Computed values

trigonal SnSi₅ [P3m1] (lattice parameters set to GeSi₅ values) was studied in DFT-PBEsol, where its N(E) within ~0.2 eV of E_F equals 0.116 states/eV per atom, its Voigt–Reuss–Hill shear modulus equals 41.79 GPa, its Young's modulus (Voigt–Reuss–Hill average) equals 111.2 GPa, its C11 equals 164.7 GPa, its C12 equals 90.94 GPa and its C13 equals 69.31 GPa.

monoclinic Pt₂Ni₂GeSi₃ [Pm] was studied in DFT-PBE, where its cell length a equals 5.464 angstrom, its cell length b equals 3.496 angstrom, its c equals 5.918 angstrom, its density equals 9.760 g/cc, its avg. NN distance r_NN equals 2.369 angstrom and its angle β between the conventional lattice vectors a and c equals 90.22 °.

Within PW91, rock-salt PbSe is found to have an average volume per atom of 30.5 A^3/atom. Measurements on it find a volume of 28.71 Å³/atom (diffraction).

Within MACE-MPA-0 (machine-learned potential), monoclinic Mn₅S₄Se [Cm] is found to have a lowest zone-center optical phonon frequency (negative if imaginary) of 49.35 cm-1.

Within r2SCAN+rVV10, a sheet of TiVS4 (on the lattice of HfVS4) is found to have a work function Φ of 6.28 eV.

Within DFT (LDA), cubic MnNi₃ [Pm3̄m] (under biaxial strain of -1.6% in the (110) plane) is found to have an avg. Fermi velocity v_F of 1.948 10⁵ m/s, a spin polarization P close to the Fermi level of 26.82 %, a largest local magnetic moment (spin contribution) of 2.653 μ_B, a total energy per atom referenced to zero strain of 7.471 meV atom⁻¹ and a mean in-plane stress σ_∥ (positive = tensile) of -7.440 GPa. As measured, unstrained MnNi3 (Pm-3m) has an ordered moment of 3.18 μB (for Mn, ordered alloy, average Mn moment).

rhombohedral Al₆ScInN₈ [R3̄m] was studied in SevenNet-0+D3(BJ) (machine-learned potential), where its E_form equals -1.22 eV per atom.

Within DFT-PBEsol, rock-salt ScP [Fm3̄m] (at p = 4 GPa) is found to have a cell length a of 5.189 angstrom, a density of 3.610 g/cc, an avg. NN distance r_NN of 2.594 angstrom, a shortest bond length from P to its first coordination sphere of 2.594 angstrom, a largest P–ligand distance in the first coordination shell of 2.594 angstrom and a ΔV/V of -3.501 %. Measurements on ScP (Fm-3m) at ambient pressure find a density of 3.364 g/cm³ (X-ray). Measurements on ScP (NaCl type, Fm-3m) at ambient pressure find a = 5.312 Å.

monoclinic Mg₂CdCaTe₄ [Cm] was studied in PW91 (remark: doubtful: it includes the strain energy of another functional's geometry), where its E_form equals -0.91 eV per atom.

zinc-blende AlSb (uniaxial strain ∥ [111]: +1%) was studied in PBE+D3, where its harmonic average of the effective mass of holes over crystal directions equals 0.174 m₀. When unstrained AlSb (F-43m) is measured, the hole mass is 0.4 m_e (mean value).

CsCu2Br3 [Cmcm] (on the lattice of CsCu2I3) was studied in DFT-PBEsol, where its calculated smallest valence-to-conduction band gap at the same k-point equals 1.325 eV. Experiment gives unstrained CsCu2Br3 (Cmcm) an optical gap of 3.89 eV (powder, photoluminescence excitation peak at room temperature).

YSc2GaN4 [I4/mmm] was studied in DFT-PBEsol, where its density equals 5.404 g/cc, its avg. NN distance r_NN equals 2.175 angstrom, its cell length a equals 4.603 angstrom, its c equals 8.833 angstrom and its average nearest-neighbor distance at the 6-coordinate Ga site equals 2.231 angstrom.

hexagonal AgHgIn₆ [P6̄m2] (under biaxial strain of -1% in the (0001) plane) was studied in DFT-PBEsol, where its perpendicular strain ε_⊥ along the (0001) normal equals 0.943 %.

Within DFT-PBE, MnFe2CoNi8 [P4/mmm] is found to have an E_form of -0.08 eV per atom.

hexagonal PbZnTe₂ [P6̄m2] (at p = 1 GPa) was studied in PBE+D3(BJ), where its average volume per atom equals 34.3 A^3/atom.

monoclinic NbWV₂O₈ [P2/m] was studied in PET-OMat-S (machine-learned potential) (remark: doubtful: it relaxed to a cell whose proportions differ from the given one's by over 8%), where its average volume per atom equals 11.5 A^3/atom.

Within LDA (VWN), a sheet of Ga₂Se₂Te is found to have a N(E) within ~0.2 eV of E_F of 0.287 states/eV per atom.

Within DFT-PBEsol, rhombohedral CrGaO₃ [R32] (under biaxial strain of +2.25% in the (0001) plane) is found to have a largest local magnetic moment (spin contribution) of 2.649 μ_B, a total energy per atom referenced to zero strain of 11.10 meV atom⁻¹ and a mean in-plane stress σ_∥ (positive = tensile) of 8.389 GPa.

tetragonal In₄PSb₃ [P4̄m2] was studied in DFT (LDA), where its C44 equals 31.24 GPa, its ν_VRH equals 0.295, its empirically predicted hardness H_V equals 3.658 GPa, its polycrystalline longitudinal sound velocity equals 3.838 km/s, its v_t (polycrystal) equals 2.068 km/s and its Debye temperature from elastic constants equals 218.0 K.

Within DFT-PBE, tetragonal HgCdSTe [P4̄m2] is found to have a Voigt–Reuss–Hill shear modulus of 13.31 GPa, a Young's modulus (Voigt–Reuss–Hill average) of 36.08 GPa, a C11 of 66.40 GPa, a C12 of 23.34 GPa, a C13 of 35.68 GPa and a C33 of 52.05 GPa.

hexagonal MnB₂ [P6/mmm] (at p = 5 GPa) was studied in DFT (LDA), where its N(E) within ~0.4 eV of E_F equals 0.319 states/eV per atom and its largest local magnetic moment (spin contribution) equals 1.912 μ_B. Experiment gives MnB2 (P6/mmm) at ambient pressure an ordered moment of 2.6 μB (powder, for Mn, neutron diffraction).

YSc2N3 [P2/m] was studied in SevenNet-l3i5 (machine-learned potential), where its E_form equals -1.82 eV per atom.

Within DFT-PBEsol, tetragonal In₂AlPSb₂ [I4̄m2] is found to have an E_form of -0.10 eV per atom.

tetragonal Ba₃In₂O₅Cl₂ [I4/mmm] was studied in PET-OMAD-S (machine-learned potential), where its bulk modulus K equals 70 GPa.

Within EAM (force field), purple gold (Al₂Au) is found to have a C11 of 48.80 GPa, a C12 of 72.59 GPa and a C44 of -35.83 GPa.

monoclinic Mg₂Cd₃SeTe₄ [Cm] (under uniaxial strain of +3% in the [010] direction, other dimensions fixed) was studied in PET-OMat-S (machine-learned potential), where its total energy per atom referenced to zero strain equals 5.379 meV atom⁻¹ and its uniaxial stress (tension positive) equals 1.669 GPa.

monoclinic PdRu₃SiGe₃ [Pm] was studied in SevenNet-0 (machine-learned potential), where its average volume per atom equals 15.2 A^3/atom.

berlinite (AlPO₄) [P3₁21] (under biaxial strain of -2.4% in the (112̄0) plane) was studied in DFT-r2SCAN, where its cell length a equals 4.875 angstrom, its c equals 10.70 angstrom, its density equals 2.711 g/cc, its shortest bond length from Al to its first coordination sphere equals 1.731 angstrom and its largest Al–ligand distance in the first coordination shell equals 1.742 angstrom. When unstrained AlPO4 (berlinite (trigonal), P3121) is measured, a = 4.943 Å. When unstrained AlPO4 (berlinite, P3121) is measured, the density is 2.64 g/cm³.

Within PET-OMat-S (machine-learned potential), Lu3Mn3Ga2Si [P-6] is found to have a Voigt–Reuss–Hill shear modulus of 45.56 GPa, a Young's modulus (Voigt–Reuss–Hill average) of 114.8 GPa, a C11 of 124.6 GPa, a C12 of 44.86 GPa, a C13 of 65.88 GPa and a C33 of 117.0 GPa.

rhombohedral La₂Au₄AgPb [R3̄m] was studied in DFT-PBE, where its E_form equals -0.63 eV per atom.

half-Heusler MnPtSn [F-43m] was studied in DFT-PBE (remark: without LO-TO splitting), where its highest optical phonon frequency at Γ equals 165 cm-1.

monoclinic GaAlS₃ [Cc] (under biaxial strain of -0.75% in the (001) plane) was studied in DFT-PBEsol, where its average volume per atom equals 21.0 A^3/atom.